First-principles data

LiGeNbO5 (Pnma) | PET-OMAD-S (machine-learned potential) | mean atomic volume: 12 A^3/atom; vs experiment: volume = 12.18 Å³/atom (diffraction)
chalcopyrite CuGaSe2 (I-42d), +1.2% biaxial strain in the (001) plane | r²SCAN | mean atomic volume: 22 A^3/atom; vs experiment: unstrained CuGaSe2 (I-42d): volume = 21.76 Å³/atom (293 K, diffraction)
spinel FeCr2S4 (Fd-3m) | LAK | mean atomic volume: 18 A^3/atom; vs experiment: volume = 17.85 Å³/atom (diffraction)
rhombohedral ZnGaAlO4 (R3m), shear strain of +2.25% between the [11-20] and [1-100] directions | GGA-PBEsol | average nearest-neighbor distance: 1.920 Å | shortest center-to-vertex distance in the Ga coordination polyhedron: 1.804 Å | longest Ga–neighbour distance in the first coordination sphere: 2.051 Å
L12 Fe3Ge | r²SCAN | lowest zone-center optical phonon frequency (negative if imaginary): 192.4 cm^-1
cubic Laves phase ThOs2 | r²SCAN | mean atomic volume: 19 A^3/atom; vs experiment: volume = 19.13 Å³/atom (diffraction)
tetragonal PbSi4C5 (I-4m2) | r²SCAN0 | calculated bandgap: 2.6 eV
sinoite (Si2N2O), (001) plane strained biaxially by +1% | LDA | lowest zone-center optical phonon frequency (negative if imaginary): 177.0 cm^-1